Calculated properties

According to HSE06@PBE, an isolated sheet of SnSSe (space group P63mc) (1 ML) has a theoretical band gap of 1.70 eV. As measured, SnSSe (alloy, P-3m1) has a band gap of 1.59 eV (nanostructure, diffuse reflectance).
At the PBEsol level, the (110) surface of Nb2Cr2CN (space group P4mm) (4.3 Å film) shows a theoretical band gap of 0.00 eV.
At the RPBE+D3 level, orthorhombic SiS2 (space group Ibam) shows a theoretical band gap of 2.70 eV.
At the PBE level, Na2SrV4O12 (space group P4/nbm) shows a theoretical band gap of 2.96 eV.
At the LDA level, MoSSe (space group P63mc) shows a theoretical band gap of 0.61 eV. In the lab, MoSSe (P3m1) shows an optical gap of 1.78 eV (film, 1 layer, 0 K, photoluminescence of the neutral exciton).
At the HSE06@PBE level, tetragonal PtS (101) (slab thickness = 12.1 Å) shows a theoretical band gap of 1.36 eV. Experimentally, bulk PtS (P42/mmc) has an optical gap of 0.8 eV (298 K).
At the HSE06 level, tetragonal GeO2 shows a theoretical band gap of 3.43 eV. Experiment gives it a band gap of 4.68 eV (rutile, 10 K, optical absorption).
According to HSE06@PBE, a (110) film of BaTe (about 10 Å thick, with Sr for the outermost Ba) has a theoretical band gap of 2.39 eV.